Task: estimate the SevenNet-0 (machine-learned potential) result for CsCl-type SnSb [Pm$\bar{3}$m].
Answer: mean atomic volume 27.7 Å^3/atom
When SnSb (Fm-3m) is measured, the volume is 28.79 Å³/atom (diffraction).

Task: estimate the optB88-vdW result for CsSbP$_{2}$O$_{8}$ [P$\bar{3}$].
Answer: mean atomic volume 15.8 Å^3/atom
As measured, it has a volume of 15.50 Å³/atom (293 K, diffraction).

Task: estimate the PET-OMat-S (machine-learned potential) result for Na$_{2}$ScBiSb [P4/nmm].
Answer: mean atomic volume 31.4 Å^3/atom

Task: estimate the r2SCAN result for HgGe4S5 [I4/mmm].
Answer: mean atomic volume 20.6 Å^3/atom

Q: What does PBE give for AlB$_{3}$N$_{4}$ [P$\bar{4}$m2]?
A: The mean atomic volume is 7.0 Å^3/atom.

Q: What does rigid-ion Morse (force field) give for SnSiO$_{4}$ [Cmmm] ((100) in-plane biaxial strain of -0.8%)?
A: The mean atomic volume is 10.0 Å^3/atom.

Q: What does PET-OMat-S (machine-learned potential) give for Pd$_{2}$SnGe [Pmn2$_{1}$]?
A: The mean atomic volume is 18.2 Å^3/atom.

Q: What does PBE give for MoHf$_{5}$CN$_{5}$ [P3m1, No. 156] (at a pressure of 8 GPa)?
A: The mean atomic volume is 11.3 Å^3/atom.

Task: estimate the LDA result for CoSb$_{6}$Te$_{2}$ [P$\bar{6}$2m] (at p = 3 GPa).
Answer: mean atomic volume 23.9 Å^3/atom

Task: estimate the PET-OMat-S (machine-learned potential) result for AlWMo [Imm2] (at p = 16 GPa).
Answer: mean atomic volume 14.7 Å^3/atom

Task: estimate the PET-OMat-S (machine-learned potential) result for antifluorite Na$_{2}$Se.
Answer: mean atomic volume 26.8 Å^3/atom
As measured, it has a volume of 26.31 Å³/atom (diffraction).

Task: estimate the PBE result for CsAgF3 perovskite [I4/mcm].
Answer: mean atomic volume 18.8 Å^3/atom
In the lab, it shows a volume of 17.94 Å³/atom (diffraction).

Task: estimate the GFN1-xTB (tight binding) result for fcc Pt.
Answer: mean atomic volume 17.3 Å^3/atom
In experiments on it, the volume is 15.08 Å³/atom (diffraction).

Q: What does PET-MAD-S 1.6 (machine-learned potential) give for Cr2Tl [I4/mmm] (+3% biaxial strain in the (001) plane)?
A: The mean atomic volume is 15.5 Å^3/atom.

Task: estimate the PBE result for NbO$_{2}$ [I4$_{1}$/amd] ((001) in-plane biaxial strain of -1.5%).
Answer: mean atomic volume 11.7 Å^3/atom
Experimentally, unstrained NbO2 (I41/a) has a volume of 11.68 Å³/atom (diffraction).

Task: estimate the PBE result for Fe2PtPd [P4/mmm] (spins ferromagnetic).
Answer: mean atomic volume 13.9 Å^3/atom